Calculated properties

[SCAN] ordered Sn2.25Ge0.75O4 (space group C222), constrained to the Sn9Pb3O16 lattice: computed band gap = 1.54 eV
[HSE06] KCr3O8 (space group C2/m), +2% uniaxial deformation along [001]: computed band gap = 2.37 eV
[revPBE+D3(BJ)] MgLa2BiO6 (space group R-3), at 4 GPa: computed band gap = 0.00 eV
[GW (G0W0 from LDA)] HCl (space group I4mm), at 3 GPa: computed band gap = 7.73 eV
[PBE] rock-salt LiCl (space group Fm-3m), +2% biaxial strain in the (001) plane: computed band gap = 6.03 eV [observed: unstrained LiCl (Fm-3m): band gap = 9.4 eV]
[r²SCAN] K4Cd2CS2 (space group P4/mmm), at 2 GPa: computed band gap = 0.00 eV
[vdW-DF-cx] wurtzite CdTe (space group P63mc), at 0.5 GPa: computed band gap = 0.86 eV [observed: CdTe (P63mc): band gap = 1.47 eV (film, UV-Vis absorption)]
[AM05] LaNi2P2 (space group I4/mmm), [110], [001] shear strain component = +3.6%: computed band gap = 0.00 eV [observed: unstrained LaNi2P2 (I4/mmm): band gap = 0 eV (metallic, no gap)]
[r²SCAN] BaCaTi2O6 (space group P4/mmm), -2.4% biaxial strain in the (110) plane, other dimensions held: computed band gap = 2.20 eV
[HSE06@PBE] Hf2GeSiO8 (space group I-4): computed band gap = 6.37 eV
[LDA] HfSnSe4 (space group P-3m1), biaxially strained by -1.6% in the (0001) plane (remark: doubtful: the gap is so narrow that the bands may be crossed or inverted): computed band gap = 0.04 eV
[HSE06] ReMoSSe3 (space group P3m1): computed band gap = 0.00 eV
[HSE06@PBE] ordered Na0.25Li1.75O (space group Cm), biaxially strained by -0.5% in the (010) plane: computed band gap = 6.10 eV
[rev-vdW-DF2] Ru3Ir (space group Pmm2), +1.5% biaxial strain in the (010) plane, other dimensions held: computed band gap = 0.00 eV
[revTPSS] ordered Ga0.5Al1.5O3 (space group R-3), ordering with R-3 symmetry, 50% of pairs unlike: computed band gap = 4.94 eV [observed: Ga0.5Al1.5O3 (alloy, R-3c): band gap = 7.88 eV (film, XPS energy-loss onset)]
[r²SCAN] 51R-SiC (space group R3m), +1% biaxial strain in the (0001) plane: computed band gap = 2.33 eV [observed: unstrained SiC (4H, P63mc): band gap = 3.26 eV (indirect)]
[PBE] yttria (Y2O3) (space group R-3c), at 2 GPa: computed band gap = 4.57 eV [observed: Y2O3 (Ia-3) at ambient pressure: band gap = 5.6 eV (approximate value)]
[HSE06] AgH2N (space group I-4): computed band gap = 1.17 eV
[PBEsol] SrTiPt2Ga2 (space group Imm2), at 2 GPa: computed band gap = 0.00 eV
[LDA] Ge8S2Se5Te (space group Pm), +2% uniaxial deformation along [100]: computed band gap = 0.67 eV
[HSE03] ordered Sc0.75Al0.25N (space group Pm), constrained to the In3AlN4 lattice: computed band gap = 3.90 eV
[PBE] ZnIn2SnO6 (space group R-3): computed band gap = 0.97 eV
[LDA] Zn6B2C3O3 (space group Pmm2): computed band gap = 0.00 eV
[PBEsol] Ta2Se8I (space group I422), +1.6% biaxial strain in the (001) plane, other dimensions held: computed band gap = 0.00 eV [observed: unstrained Ta2Se8I (I422): band gap = 0.26 eV (full Peierls gap, below 263 K transition, resistivity vs temperature)]